Q: What does LDA (VWN) give for HfZrSe4 [Cmmm]?
A: The theoretical band gap is 0.00 eV.

Task: estimate the GW (G0W0@PBEsol) result for full-Heusler TaFe2Al (remark: doubtful: the step to a band edge, which was taken from another method's bands, may not hold here).
Answer: theoretical band gap 0.54 eV

Task: estimate the SCAN result for RuTi [#221] (on the lattice of RuAl).
Answer: theoretical band gap 0.00 eV
In the lab, unstrained RuTi (B2, Pm-3m) shows a band gap of 0 eV (a metal, no gap).

Task: estimate the GFN1-xTB (tight binding) result for a sheet of W2MoS3Se3 (+1.2% uniaxial strain in its plane, at right angles to a shortest lattice vector).
Answer: theoretical band gap 1.79 eV

Task: estimate the DFT (PBE) result for Au3InSb [#10].
Answer: theoretical band gap 0.00 eV

Task: estimate the HSE06 hybrid DFT result for ordered Cd0.5Zn0.5O [#156].
Answer: theoretical band gap 1.18 eV

Q: What does DFT (PBE) give for Ga2AlP3 [P3m1]?
A: The theoretical band gap is 1.68 eV.

Q: What does HSEsol give for Ga3PAs2 [#156]?
A: The theoretical band gap is 1.66 eV.

Task: estimate the B3LYP result for ordered Sc0.5In0.5N [#47].
Answer: theoretical band gap 2.71 eV

Q: What does GW (G0W0@PBE) give for thallium lead triiodide [#221] (at 2 GPa)?
A: The theoretical band gap is 1.17 eV.
As measured, TlPbI3 (Cmcm) at ambient pressure has a band gap of 2.25 eV (single crystal).

Task: estimate the r2SCAN+D3(BJ) result for dilithium sulfide [#194].
Answer: theoretical band gap 4.27 eV

Q: What does HSE06@PBE give for α-gallium(III) arsenate?
A: The theoretical band gap is 5.05 eV.

Task: estimate the HSE06 hybrid DFT result for ZB indium monophosphide.
Answer: theoretical band gap 1.25 eV
As measured, InP (F-43m) has a band gap of 1.3 eV (300 K).

Q: What does DFT (PBEsol) give for ordered Pd2Ge0.75Si0.25 [#25]?
A: The theoretical band gap is 0.00 eV.

Task: estimate the PBE+D3(BJ) result for tantalum(IV) selenide [#205].
Answer: theoretical band gap 0.00 eV
Measurements on TaSe2 (phase not stated) find a band gap of 0 eV (a metal, no gap).

Q: What does revPBE give for rutile hafnium(IV) oxide (+3% uniaxial strain along [110])?
A: The theoretical band gap is 4.04 eV.
Experimentally, unstrained HfO2 (phase not stated) has a band gap of 5.5 eV.